Simulation summary

compound  space group  system  lab value  method  remark  highest zone-center phonon [cm⁻¹]
tungsten molybdenum sulfide W2MoS6  Cm  +2.4% biaxial strain parallel to (001)  -  PET-OMat-S+D3(BJ) (machine-learned potential)  without LO-TO splitting  438
Mg2La2Li2Si3Ge  C2  -  -  PBEsol  without LO-TO splitting  403
HfZrCTe  P6_3mc  -  -  PET-MAD-S 1.6 (machine-learned potential)  without LO-TO splitting  531
Ga4TeSeS2  Cm  +1% biaxial strain parallel to (100)  -  rVV10  without LO-TO splitting  309
MnFe2Pt3  P2/m  on the lattice of MnFe2Ni3  -  PBEsol  doubtful; without LO-TO splitting  379
calcium silver silicide Ca2AgSi  Fm-3m  -  -  PBEsol  without LO-TO splitting  220
In5AlP4As2  P3m1  -  -  PET-OMat-S (machine-learned potential)  without LO-TO splitting  416
Ca2Au2PSb  P3m1  -  -  HSE06  without LO-TO splitting  218
LiRuF6  P312  -1.2% biaxial strain in the (0001) plane  -  HSE06  without LO-TO splitting  678
SrCuAsF  P4/nmm  -  -  PET-MAD-S 1.6 (machine-learned potential)  without LO-TO splitting  314
ZnS  P63mc  at 10 GPa  ZnS (F-43m) at ambient pressure: highest zone-centre phonon = 278 cm⁻¹ (at 16 K, by Raman scattering)  r2SCAN  without LO-TO splitting  389
intermetallic Ti2Cr  Cmcm  uniaxially strained by +2.4% along [010], zero transverse strain  -  PBEsol  without LO-TO splitting  262